{"formula": "Zr3TiO8", "sg": "I-42m", "xc": "GLLB-SC", "theoretical energy band gap [eV]": 5.80}
{"formula": "α-gallium(010) surface", "case": "film 15.6 angstroms in thickness", "observed": "bulk Ga (Cmce): band gap = 0 eV (a metal, no gap)", "xc": "r2SCAN", "theoretical energy band gap [eV]": 0.00}
{"formula": "ordered Ga0.75Al0.25As", "sg": "Pm", "observed": "Ga0.75Al0.25As (alloy, F-43m): band gap = 1.81 eV (film, 300 K, direct, reflectivity)", "xc": "r2SCAN+D3(BJ)", "theoretical energy band gap [eV]": 1.28}
{"formula": "RuHf", "case": "thin (110)-oriented layer, ~9 Å thick", "xc": "PBE", "theoretical energy band gap [eV]": 0.00}
{"formula": "ordered AlSb0.5P0.5", "sg": "P-4m2", "xc": "r2SCAN", "theoretical energy band gap [eV]": 0.93}
{"formula": "rock-salt gallium nitride", "sg": "Fm-3m", "observed": "GaN (2H, P63mc): band gap = 3.39 eV (300 K)", "xc": "LDA+SOC", "theoretical energy band gap [eV]": 0.39}
{"formula": "HfSeTe", "sg": "P3m1", "case": "sheet, 2 layers", "xc": "MS2", "theoretical energy band gap [eV]": 0.00}
{"formula": "Al2CuAg(010) surface", "sg": "Cm", "case": "film 8.9 angstroms in thickness", "xc": "PBE", "theoretical energy band gap [eV]": 0.00}
{"formula": "lithium zinc antimonide", "sg": "P63mc", "xc": "PBE", "theoretical energy band gap [eV]": 0.54}
{"formula": "CrMnAs2", "case": "(010) film, about 12 Å thick (on the ordered crystal's own axes), with Mo for the outermost Cr", "xc": "PBE", "theoretical energy band gap [eV]": 0.00}
{"formula": "Ge2Sb2SeSTe3", "sg": "Cm", "xc": "HSE06", "theoretical energy band gap [eV]": 0.17}
{"formula": "SnSi5", "sg": "Pm", "xc": "PBE0@PBE", "theoretical energy band gap [eV]": 1.39}